Task: estimate the GGA-PBEsol result for TiAg2 (#63) (remark: not the ground state).
Answer: enthalpy of formation -0.01 eV per atom

Q: What does AM05 give for Ni4MnCu3 (#42) (remark: doubtful: it includes the strain energy of another functional's geometry)?
A: The enthalpy of formation is 0.05 eV per atom.

Task: estimate the optPBE-vdW result for VMo (#129).
Answer: theoretical band gap 0.00 eV

Task: estimate the GGA-PBEsol result for Al2In2BiAsSb2 (#42).
Answer: enthalpy of formation -0.09 eV per atom

In the lab, BN (hexagonal layered, P63/mmc) shows a smallest direct gap of 6.36 eV (film, 300 K, photocurrent excitation spectroscopy).
Q: What does DD-r2SCANH give for r-BN (under 3 GPa pressure)?
A: The theoretical smallest valence-to-conduction band gap at the same k-point is 7.184 eV.

Task: estimate the MACE-MPA-0 (machine-learned potential) result for Cu5Ge (#155) (remark: without LO-TO splitting).
Answer: maximum zone-center phonon frequency (no LO-TO splitting) 227 1/cm

Task: estimate the rev-vdW-DF2 result for Rb5CuSbAs (R3m).
Answer: theoretical band gap 0.47 eV

Experimentally, unstrained SiC (P3m1) has a volume of 10.34 Å³/atom (diffraction).
Q: What does GFN1-xTB (tight binding) give for 10H-SiC (P3m1) (+0.5% biaxial strain in the (10-10) plane)?
A: The atomic volume is 11.4 A^3/atom.

Q: What does GFN1-xTB (tight binding) give for Si2C3 (I-4m2)?
A: The theoretical band gap is 1.77 eV.

Task: estimate the GGA-PBEsol result for ordered Hf2.5Ti0.5Sn (#139).
Answer: N(E) within ~0.4 eV of EF 1.122 states/eV per atom, shear modulus (VRH average) 49.89 GPa, Young's modulus (Voigt–Reuss–Hill average) 131.4 GPa, C11 208.2 GPa, C12 41.69 GPa and C13 105.8 GPa

Q: What does r2SCAN+rVV10 give for Ga2Al2BAs5 (#160)?
A: The enthalpy of formation is -0.31 eV per atom.

Q: What does LDA give for Na2Al2S3Te (#5)?
A: The enthalpy of formation is -1.18 eV per atom.

Task: estimate the BEEF-vdW result for Sr2CuSn3 (#8).
Answer: N(E) within ~0.2 eV of EF 0.521 states/eV per atom

Q: What does SCAN+rVV10 give for Sc3Al2AgSe8 (#160)?
A: The harmonic average of the effective mass of holes over crystal directions is 0.447 m_e and the energy of mixing ΔE_mix (reference states: Sc5AgSe8 and Al5AgSe8, both in space group F-43m) is -2.200 meV/atom.

Measurements on AlSb (F-43m) find a smallest direct gap of 2.22 eV (zincblende).
Task: estimate the DD-RSH-CAM result for AlSb (F-43m).
Answer: theoretical smallest valence-to-conduction band gap at the same k-point 2.117 eV

Q: What does r2SCAN+rVV10 give for Ag2IrNiCu2Al2 (#115)?
A: The N(E) within ~0.2 eV of EF is 0.339 states/eV per atom.